Simulation summary

Within r2SCAN0, LaIr2 (Fd-3m) is found to have an energy of formation of -0.89 eV per atom.
Within RPBE, cubic perovskite rubidium cobalt trifluoride is found to have an energy of formation of -2.10 eV per atom.
chalcopyrite magnesium silicon diphosphide was studied in BLYP, where its energy of formation equals -0.54 eV per atom.
orthorhombic diruthenium trisilicide was studied in DFT (r2SCAN), where its energy of formation equals -0.62 eV per atom.
K3B6O10Br (R3m) was studied in hybrid DFT (HSE06), where its energy of formation equals -2.46 eV per atom.
Within PBE0, rutile manganese difluoride (P4_2/mnm) is found to have an energy of formation of -2.93 eV per atom. As measured, it has a formation enthalpy of -189 kcal/mol, or -2.73 eV/atom (single crystal, 298 K).
Within B3LYP, Bi2Ge3O9 (P63/m) is found to have an energy of formation of -1.59 eV per atom.
delafossite copper(I) ferrite (R-3m) was studied in r2SCAN+D4, where its energy of formation equals -1.25 eV per atom. When CuFeO2 (R-3m) is measured, the formation enthalpy is -512.9 kJ/mol (298 K).
C14 zirconium dialuminide (P6_3/mmc) was studied in DFT (r2SCAN), where its energy of formation equals -0.61 eV per atom. Experimentally, ZrAl2 (P63/mmc) has a formation enthalpy of -168.9 kJ/mol, or -0.5835 eV/atom (C14 Laves, MgZn2 type (hP12), 298 K, solution calorimetry in liquid Al).
B2 HfRu (Pm-3m) was studied in vdW-DF3-opt2, where its energy of formation equals -0.79 eV per atom. In the lab, it shows a formation enthalpy of -183.6 kJ/mol (calorimetry).
parascandolaite (potassium magnesium trifluoride) was studied in r2SCAN+rVV10, where its energy of formation equals -3.62 eV per atom.
Within RPBE, corundum-type vanadium trioxide (R-3c) is found to have an energy of formation of -2.11 eV per atom. As measured, it has a formation enthalpy of -290 kcal/mol (298 K).